Computed values

Formula, Space group, System, Functional, Result, measured
TlInCuCl2Br2, No. 63, -, PBEsol, lattice constant a 6.638 Å; lattice constant b 15.97 Å; lattice constant c 6.664 Å; density 5.766 g/cm³; mean distance to the nearest neighbour 2.652 Å, -
Pd7Cu, Fm-3m, -, PBEsol, lattice constant a 7.688 Å; density 11.82 g/cm³; mean distance to the nearest neighbour 2.718 Å, -
rock-salt KBr, Fm-3m, -, PBEsol, lattice constant a 6.556 Å; density 2.805 g/cm³; mean distance to the nearest neighbour 3.278 Å; shortest distance from Br to its first shell of neighbours 3.278 Å; longest distance from Br to its first shell of neighbours 3.278 Å, "a = 6.586 Å, density = 2.75 g/cm³ (NaCl type, 293 K, X-ray)"
SbAs5S3Se6, Cm, +1.5% uniaxial strain along [100], r2SCAN+D3(BJ), lattice constant a 6.628 Å; lattice constant b 11.24 Å; lattice constant c 9.670 Å; density 5.045 g/cm³; mean distance to the nearest neighbour 2.468 Å; shortest distance from S to its first shell of neighbours 2.390 Å, -
Al5GaN5As, P1, +1.2% biaxial strain in the (001) plane, HSE06, lattice constant a 4.665 Å; lattice constant b 5.659 Å; lattice constant c 6.474 Å; density 3.933 g/cm³; mean distance to the nearest neighbour 1.952 Å; shortest distance from N to its first shell of neighbours 1.901 Å, -
HfMn2Ni9, No. 123, -, r2SCAN, lattice constant a 3.612 Å; lattice constant c 10.76 Å; density 9.661 g/cm³; mean distance to the nearest neighbour 2.507 Å, -
RbUO3Cl, P21/m, +2% uniaxial strain along [100], r2SCAN, lattice constant a 7.550 Å; lattice constant b 4.108 Å; lattice constant c 8.577 Å; density 5.252 g/cm³; mean distance to the nearest neighbour 2.255 Å; shortest distance from Rb to its first shell of neighbours 2.891 Å, "RbUO3Cl (P21/m): a = 7.36, b = 4.113, c = 8.556 Å (single crystal, 296 K, single-crystal X-ray diffraction, on the paper's own axes)"
La4O3, I4/mmm, -, r2SCAN, lattice constant a 5.128 Å; lattice constant c 10.55 Å; density 7.223 g/cm³; mean distance to the nearest neighbour 2.558 Å; shortest distance from La to its first shell of neighbours 2.550 Å; longest distance from La to its first shell of neighbours 2.638 Å, -
ZrNH, No. 216, -, r2SCAN, lattice constant a 5.008 Å; density 5.618 g/cm³; mean distance to the nearest neighbour 2.169 Å, -
ordered Mg0.2Zn0.8O, No. 71, +1% (001) biaxial strain, r2SCAN, lattice constant a 3.046 Å; lattice constant b 4.303 Å; lattice constant c 14.95 Å; density 6.199 g/cm³; mean distance to the nearest neighbour 2.129 Å; shortest distance from Zn to its first shell of neighbours 2.133 Å, -
SnGeSi4, No. 156, -, r2SCAN, lattice constant a 4.006 Å; lattice constant c 19.67 Å; density 3.689 g/cm³; mean distance to the nearest neighbour 2.401 Å, -
MnNiSi, P63/mmc, at 3 GPa, PBEsol, lattice constant a 3.890 Å; lattice constant c 5.013 Å; density 7.164 g/cm³; mean distance to the nearest neighbour 2.333 Å; shortest distance from Ni to its first shell of neighbours 2.246 Å; longest distance from Ni to its first shell of neighbours 2.572 Å, "MnNiSi (hexagonal Ni2In type, P63/mmc) at ambient pressure: a = 4.04, c = 5.38 Å (1273 K)"
C22H24S2, P-1, at 0.5 GPa, HSE06+D3, lattice constant a 4.441 Å; lattice constant b 7.638 Å; lattice constant c 12.89 Å; density 1.358 g/cm³; mean distance to the nearest neighbour 1.165 Å; shortest distance from S to its first shell of neighbours 1.720 Å, -
ordered Cd0.625Hg0.375Se0.75Te0.25, No. 160, uniaxial strain ∥ [1-100]: -1.5%, r2SCAN, lattice constant a 4.387 Å; lattice constant c 86.85 Å; density 6.441 g/cm³; mean distance to the nearest neighbour 2.687 Å; longest distance from Te to its first shell of neighbours 2.835 Å; mean transverse strain 0.547 %, -
Mn2Rh3Ge, No. 164, at 6 GPa, r2SCAN, lattice constant a 4.227 Å; lattice constant c 5.196 Å; density 10.14 g/cm³; mean distance to the nearest neighbour 2.581 Å, -
W3Mo2Ru3, No. 6, at 10 GPa, r2SCAN, lattice constant a 5.424 Å; lattice constant b 4.375 Å; lattice constant c 5.427 Å; density 14.82 g/cm³; mean distance to the nearest neighbour 2.623 Å; shortest distance from W to its first shell of neighbours 2.587 Å, -
tetragonal SrSnO3, I4/mcm, -1.5% biaxial strain in the (001) plane, HSE06, lattice constant a 5.590 Å; lattice constant c 8.306 Å; density 6.508 g/cm³; mean distance to the nearest neighbour 2.147 Å; shortest distance from O to its first shell of neighbours 2.026 Å; longest distance from O to its first shell of neighbours 2.076 Å, "unstrained SrSnO3 (orthorhombic, Pnma): density = 6.56 g/cm³ (powder, X-ray density)"
ordered Ba0.5Sr0.5TiO3, No. 99, -, PBEsol, lattice constant a 3.929 Å; lattice constant c 7.925 Å; density 5.657 g/cm³; mean distance to the nearest neighbour 2.083 Å; shortest distance from Ti to its first shell of neighbours 1.848 Å, -
ordered BaSn0.5Ge0.5O3, No. 123, -, PBEsol, lattice constant a 4.038 Å; lattice constant c 8.009 Å; density 7.147 g/cm³; mean distance to the nearest neighbour 2.131 Å, -
In2Ga5As5Sb2, No. 160, -, r2SCAN, lattice constant a 4.196 Å; lattice constant c 72.00 Å; density 5.430 g/cm³; mean distance to the nearest neighbour 2.514 Å; shortest distance from Ga to its first shell of neighbours 2.450 Å; longest distance from Ga to its first shell of neighbours 2.640 Å, -
LaHfSbO6, No. 149, +0.5% (11-20) biaxial strain, r2SCAN, lattice constant a 5.397 Å; lattice constant c 5.173 Å; density 6.842 g/cm³; mean distance to the nearest neighbour 2.056 Å; shortest distance from Sb to its first shell of neighbours 1.992 Å; longest distance from Sb to its first shell of neighbours 1.996 Å, -
HfZr2S2Te4, No. 8, -2.4% (001) biaxial strain, r2SCAN+D3(BJ), lattice constant a 19.62 Å; lattice constant b 3.785 Å; lattice constant c 6.674 Å; density 6.271 g/cm³; mean distance to the nearest neighbour 2.677 Å; shortest distance from Zr to its first shell of neighbours 2.528 Å, -
C8H16N2O8S2, P-1, at 1.5 GPa, HSE06+D3, lattice constant a 5.176 Å; lattice constant b 6.362 Å; lattice constant c 10.15 Å; density 1.795 g/cm³; mean distance to the nearest neighbour 1.140 Å; shortest distance from H to its first shell of neighbours 1.023 Å, "C8H16N2O8S2 (P-1): a = 5.254, b = 6.59, c = 10.342 Å (single crystal, 125 K, single-crystal X-ray diffraction, on the paper's own axes)"
ScIn3AlN5, Imm2, +2% biaxial strain in the (001) plane, HSE06, lattice constant a 3.500 Å; lattice constant b 3.498 Å; lattice constant c 23.27 Å; density 5.670 g/cm³; mean distance to the nearest neighbour 2.084 Å; shortest distance from N to its first shell of neighbours 1.957 Å, -
Ba4Ni, No. 43, -1% (001) biaxial strain, r2SCAN, lattice constant a 14.74 Å; lattice constant b 15.09 Å; lattice constant c 9.219 Å; density 3.939 g/cm³; mean distance to the nearest neighbour 3.054 Å; shortest distance from Ni to its first shell of neighbours 3.011 Å, -
LaCN2Cl, No. 11, -3.6% (001) biaxial strain, PBEsol, lattice constant a 5.117 Å; lattice constant b 3.841 Å; lattice constant c 7.723 Å; density 4.773 g/cm³; mean distance to the nearest neighbour 1.823 Å; shortest distance from Cl to its first shell of neighbours 2.996 Å, "LaCN2Cl (P21/m): a = 5.33, b = 4.03, c = 7.545 Å (single crystal, 293 K, single-crystal X-ray diffraction, on the paper's own axes)"
Tl2WBr6, Fm-3m, -2% biaxial strain in the (111) plane, r2SCAN, lattice constant a 10.25 Å; density 6.612 g/cm³; mean distance to the nearest neighbour 2.749 Å; shortest distance from W to its first shell of neighbours 2.511 Å; longest distance from W to its first shell of neighbours 2.511 Å; strain normal to the (111) plane 1.394 %, -
Rh2O3(II)-type iron(III) oxide, -, -2.25% (100) biaxial strain, r2SCAN, lattice constant a 7.668 Å; lattice constant b 4.987 Å; lattice constant c 5.138 Å; density 5.398 g/cm³; mean distance to the nearest neighbour 1.956 Å; shortest distance from Fe to its first shell of neighbours 1.955 Å, "unstrained Fe2O3 (hematite, R-3c): density = 5.26 g/cm³ (specific gravity)"
Cs2CdPbO4, No. 10, -, r2SCAN, lattice constant a 6.092 Å; lattice constant b 3.546 Å; lattice constant c 7.024 Å; density 7.426 g/cm³; mean distance to the nearest neighbour 2.440 Å, -
fluorosilane (SiH3F), No. 14, -, HSE06+D3, lattice constant a 4.528 Å; lattice constant b 7.813 Å; lattice constant c 8.576 Å; density 1.220 g/cm³; mean distance to the nearest neighbour 1.504 Å; β of the conventional cell 115.9 °, -
Ti2Co3Ni2Al3, P4mm, at 4 GPa, PBEsol, lattice constant a 2.818 Å; lattice constant c 14.78 Å; density 6.661 g/cm³; mean distance to the nearest neighbour 2.466 Å; shortest distance from Ni to its first shell of neighbours 2.453 Å; longest distance from Ni to its first shell of neighbours 2.859 Å, -
RbTmO2, No. 166, -, PBEsol, lattice constant a 3.425 Å; lattice constant c 19.20 Å; density 7.314 g/cm³; mean distance to the nearest neighbour 2.422 Å, "a = 3.44, c = 19.4 Å (α-NaFeO2 type)"